Computed values

At the HSE level, Sc3AsSe3 (space group Pm-3m) shows a calculated direct gap E$_g$^dir of 0.21 eV and a calculated E$_g$ (with SOC) of 0.00 eV.
According to HSE, AuGaO$_2$ (space group I$\bar{4}$m2, #119) has a calculated direct gap E$_g$^dir of 3.57 eV and a calculated E$_g$ (with SOC) of 1.05 eV.
At the r²SCAN level, the (21-31) surface of Ta4Rh3 (space group P6/mmm) shows a γ$_{surf}$ of 2.60 J/m^2.
According to r2SCAN+U, MnPO$_4$ (manganese(III) phosphate) (space group C2/c, #15) has an enthalpy of formation of -2.34 eV/atom.
According to r2SCAN+rVV10, RbSc13Hf6S32 (space group P-1) has an enthalpy of formation of -2.04 eV/atom.
According to r²SCAN, the (001) face of AlTaO$_4$ (aluminum tantalate) (space group C2/m, #12) (remark: with the H2O split) has an adsorption energy (E$_{ads}$) of H$_2$O of -1.21 eV.
At the r²SCAN level, Ge2NbN2 (space group P63/mmc) shows a calculated density of 6.72 g/cm³, a cohesive energy of 4.78 eV/atom and a total density of states (TDOS) at E$_F$ of 0.384 per eV per atom.
At the HSE level, In2GaAlO6 (space group Cm) shows a calculated direct gap E$_g$^dir of 3.95 eV and a calculated E$_g$ (with SOC) of 3.86 eV.
According to r²SCAN, the (3$\bar{1}$$\bar{2}$1) face of Ti$_6$TaRu$_7$ (space group R$\bar{3}$, #148) has a γ$_{surf}$ of 2.97 J/m^2.
At the r²SCAN level, Fe$_4$Pt$_3$Au (space group P4/mmm, #123) shows a V/N of 14.2 Å3/atom.
According to r2SCAN+rVV10, SrAg$_2$Sn$_2$Cl$_8$ (space group Pnn2, #34) has a lightest principal electron mass of 0.76 m_0, an effective electron mass m$_n$* in the direction of largest mass of 3.30 m_0, a CB to CB+1 separation ΔE at the CBM k-point of 0.21 eV, a minimum interband spacing to the next-higher band over near-edge electron states of 0.03 eV, an absolute CBM offset between spin channels of 0.00 eV and a hole effective mass in the lightest direction of 1.12 m_0.
At the r2SCAN+rVV10 level, the (11$\bar{2}$0) face of ordered Ga$_{0.2}$Al$_{0.8}$N (space group P6$_3$mc, #186) shows a γ$_{surf}$ of 2.59 J/m^2.
At the r²SCAN level, EuTl$_3$ (space group P6$_3$/mmc, #194) shows a V/N of 28.5 Å3/atom. Measurements on EuTl3 (Pm-3m) find a volume of 26.26 Å³/atom (diffraction).
According to r2SCAN+rVV10, Na$_4$(BH$_4$)$_3$Br (space group P2/c, #13) has a calculated electronic band gap of 6.34 eV.
At the r²SCAN level, YFeNi$_4$ (space group Cmmm, #65) shows a calculated density of 7.72 g/cm³, an energy relative to the most stable decomposition products of -12 meV/atom, a cohesive energy of 4.84 eV/atom and a total density of states (TDOS) at E$_F$ of 0.49 per eV per atom.
According to r²SCAN, MnRhB2 (space group Amm2) has a maximum magnetic moment on an individual atom of 2.98 Bohr magnetons, a magnetisation μ$_{0M}$ of 0.95 T, a magnitude of the spin polarization at the Fermi level of 7 % and a FM stabilisation energy against the most favourable competing order of 91 meV per magnetic atom.
According to r²SCAN, Sc$_{17}$RuMo$_3$O$_{36}$ (space group P1, #1) has a V/N of 11.3 Å3/atom.
According to r²SCAN, Rh$_3$Pt$_4$As$_{10}$P$_4$ (space group P2$_1$/c, #14) has a V/N of 17.1 Å3/atom.
According to r²SCAN, V9Ru3Au4 (space group P4mm) has an enthalpy of formation of -0.19 eV/atom.
At the r²SCAN level, Ti$_3$V$_5$Co$_8$Cu$_3$Si$_8$ (space group Pmm2, #25) shows a total magnetic moment per atom of 0.00 μB per atom.
At the r²SCAN level, K$_5$Na$_{24}$ (space group Cmmm, #65) shows a calculated density of 0.95 g/cm³, an energy relative to the most stable decomposition products of 13 meV/atom, a cohesive energy of 1.03 eV/atom and a total density of states (TDOS) at E$_F$ of 0.53 per eV per atom.
According to r2SCAN+rVV10, Hg$_2$CdS$_3$ (space group Cmc2$_1$, #36) has a V/N of 25.4 Å3/atom.
According to GGA-PBEsol, the (0001) surface of Mg2Sn5Te8 (space group P-3m1) has a γ$_{surf}$ of 0.14 J/m^2.
According to r²SCAN, Tl2SiO5 (space group Pnnm) has a bulk modulus of 87 GPa.